Calculations on Ru<sub>2</sub>IrPt<sub>2</sub>Au<sub>2</sub> [I4/mmm] with DFT (r2SCAN) yield a bulk modulus B of 245 GPa. Calculations on PbSiO4 [I41/amd] with r2SCAN+rVV10 yield a bulk modulus B of 173 GPa. With DFT (r2SCAN), we obtain for CmHf<sub>6</sub>TaO<sub>16</sub> [P1] a bulk modulus B of 184 GPa. Calculations on ZrO(SeO<sub>3</sub>) [Pnma] with r2SCAN+rVV10 yield a bulk modulus B of 71 GPa. With DFT (r2SCAN), we obtain for Al<sub>2</sub>V<sub>4</sub>O<sub>13</sub> [C2/m] a bulk modulus B of 157 GPa. With DFT (r2SCAN), we obtain for BiRh2Te3 [Pc] a bulk modulus B of 100 GPa. With DFT (r2SCAN), we obtain for BaPdGe<sub>3</sub> [I4mm] a bulk modulus B of 75 GPa. With DFT (r2SCAN), we obtain for FeCo [Fd-3m] a bulk modulus B of 199 GPa. Measurements on FeCo (Pm-3m) find a bulk modulus of 188 GPa (300 K). With r2SCAN+rVV10, we obtain for alpha-Cs<sub>2</sub>MoO<sub>4</sub> a bulk modulus B of 26 GPa. With DFT (r2SCAN), we obtain for Ti<sub>2</sub>NbRh<sub>2</sub>Au<sub>2</sub> [I4/mmm] a bulk modulus B of 181 GPa. With DFT-PBEsol, we obtain for Sc<sub>4</sub>Ti<sub>3</sub>WN<sub>8</sub> [R-3m] a bulk modulus B of 268 GPa. Calculations on PbMg<sub>11</sub>Te<sub>12</sub> [P3m1] with DFT (r2SCAN) yield a bulk modulus B of 36 GPa. With DFT (r2SCAN), we obtain for Ba2Sc2O5 [Cmmm] a bulk modulus B of 112 GPa. With DFT (r2SCAN), we obtain for Cs2ZnHfS4 [Fddd] a bulk modulus B of 17 GPa. With DFT (r2SCAN), we obtain for PrEr<sub>3</sub>S<sub>6</sub> [P2<sub>1</sub>/m] a bulk modulus B of 80 GPa. With DFT (r2SCAN), we obtain for ScHf<sub>2</sub>CN<sub>2</sub> [P4/nmm] a bulk modulus B of 248 GPa. With DFT (r2SCAN), we obtain for Be<sub>3</sub>WN<sub>4</sub> [P-3m1] a bulk modulus B of 175 GPa. With DFT (r2SCAN), we obtain for Sc<sub>2</sub>ZrGa [P-3m1] a bulk modulus B of 80 GPa. Calculations on Sn<sub>2</sub>GeS<sub>6</sub> [P-31m] with r2SCAN+rVV10 yield a bulk modulus B of 37 GPa. Calculations on Li<sub>8</sub>MgNi [P4mm] with DFT (r2SCAN) yield a bulk modulus B of 17 GPa. Calculations on AlCr<sub>2</sub>O<sub>5</sub> [Cmcm] with DFT (r2SCAN) yield a bulk modulus B of 206 GPa. With DFT (r2SCAN), we obtain for YbPd2Sn [Fm-3m] a bulk modulus B of 111 GPa. With DFT (r2SCAN), we obtain for ErPt<sub>5</sub>Al<sub>2</sub> [I4/mmm] a bulk modulus B of 198 GPa. With DFT (r2SCAN), we obtain for RuB [P-6m2] a bulk modulus B of 325 GPa. As measured, it has a bulk modulus of 261 GPa (powder).